DFT results

HSE06 gives RbHgCl2F (space group P2_1/m, monoclinic) a calculated least direct gap of 3.79 eV, a calculated band gap with spin-orbit coupling of 3.78 eV and a calculated least direct gap with spin-orbit coupling of 3.79 eV.

HSE06 predicts that Ti4BCl6 (space group P-42_1m, tetragonal) has a calculated least direct gap of 0.71 eV.

HSE06 predicts that PbU3O8 (space group P-1, triclinic) has a calculated least direct gap of 1.96 eV.

r2SCAN predicts that PbTiV2O8 (space group Cc, monoclinic) has a calculated least direct gap of 2.55 eV and a calculated band gap with spin-orbit coupling of 2.50 eV.

HSE06 gives RbBCl3 (space group Pnnm) a calculated least direct gap of 6.34 eV and a calculated band gap with spin-orbit coupling of 6.21 eV.

r2SCAN+U+rVV10 predicts that CsCuFe2I8 (space group C2/m, monoclinic) has a calculated least direct gap of 0.61 eV and a calculated band gap with spin-orbit coupling of 0.45 eV.

HSE06 gives YInVCl6 (space group P-31c) a calculated least direct gap of 3.90 eV.

HSE06 gives WO(PO4) (space group Fddd) a calculated least direct gap of 0.91 eV.

HSE06 predicts that Rb3UO4 (space group Cmmm, orthorhombic) has a calculated least direct gap of 2.80 eV.

HSE06 predicts that PrSc3S6 (space group P2_1/m, monoclinic) (remark: 4f levels left out) has a calculated least direct gap of 1.43 eV.

HSE06 gives SrYCuTe3 (space group P21/m) a calculated least direct gap of 1.03 eV, a calculated band gap with spin-orbit coupling of 0.89 eV and a calculated least direct gap with spin-orbit coupling of 0.89 eV.

HSE06 gives PbMgGe2Cl8 (space group P-1) a calculated least direct gap of 4.43 eV, a calculated band gap with spin-orbit coupling of 3.74 eV and a calculated least direct gap with spin-orbit coupling of 3.89 eV.

HSE06 gives Rb2BaSnSe4 (space group I-42m, tetragonal) a calculated least direct gap of 2.80 eV, a calculated band gap with spin-orbit coupling of 2.67 eV and a calculated least direct gap with spin-orbit coupling of 2.67 eV.

GW (G₀W₀@r2SCAN) gives Ag2BeSiSe4 (space group I-4, tetragonal) a calculated least direct gap of 2.66 eV, a quasiparticle weight at valence top of 0.78, a quasiparticle weight at conduction bottom of 0.80, a calculated band gap with spin-orbit coupling of 2.62 eV and a calculated least direct gap with spin-orbit coupling of 2.62 eV.

r2SCAN+U predicts that RbBaUBr6 (space group P-31c) has a calculated least direct gap of 2.57 eV and a calculated band gap with spin-orbit coupling of 2.33 eV.

HSE06 gives RbLiBaCl4 (space group P2_1/m, monoclinic) a calculated least direct gap of 6.39 eV and a calculated band gap with spin-orbit coupling of 6.38 eV.

HSE06 gives Na5CuO2Te (space group P4/mmm, tetragonal) a calculated least direct gap of 2.88 eV, a calculated band gap with spin-orbit coupling of 2.47 eV and a calculated least direct gap with spin-orbit coupling of 2.63 eV.

r2SCAN+rVV10 predicts that Ba2CeSnS6 (space group P2_1/c, monoclinic) has a calculated least direct gap of 1.29 eV and a calculated band gap with spin-orbit coupling of 1.18 eV.

GW (G₀W₀@r2SCAN) predicts that SrP2 (space group P2_1/c, monoclinic) has a calculated least direct gap of 2.00 eV, a quasiparticle weight at valence top of 0.75, a quasiparticle weight at conduction bottom of 0.78, a calculated band gap with spin-orbit coupling of 1.73 eV and a calculated least direct gap with spin-orbit coupling of 2.00 eV. Experiment gives it a smallest direct gap of 1.5 eV (UV-vis spectroscopy) and a band gap of 1.3 eV (UV-vis spectroscopy).

r2SCAN+rVV10 gives K2TiSb2S6 (space group C2/m, monoclinic) a calculated least direct gap of 0.76 eV and a calculated band gap with spin-orbit coupling of 0.68 eV.

HSE06 predicts that Ag3MnPd3O8 (space group C2/m, monoclinic) has a calculated least direct gap of 1.66 eV.

HSE06 predicts that C26H30Co2N16O6 (space group P-1, triclinic) has a calculated least direct gap of 2.11 eV.

HSE06 gives Pr5O4(TeO3)2Br3 (space group C2/m, monoclinic) (remark: 4f levels left out) a calculated least direct gap of 4.71 eV, a calculated band gap with spin-orbit coupling of 4.67 eV and a calculated least direct gap with spin-orbit coupling of 4.67 eV.

HSE06 gives InSb3S6 (space group P2_1/m, monoclinic) a calculated least direct gap of 1.92 eV, a calculated band gap with spin-orbit coupling of 1.73 eV and a calculated least direct gap with spin-orbit coupling of 1.88 eV.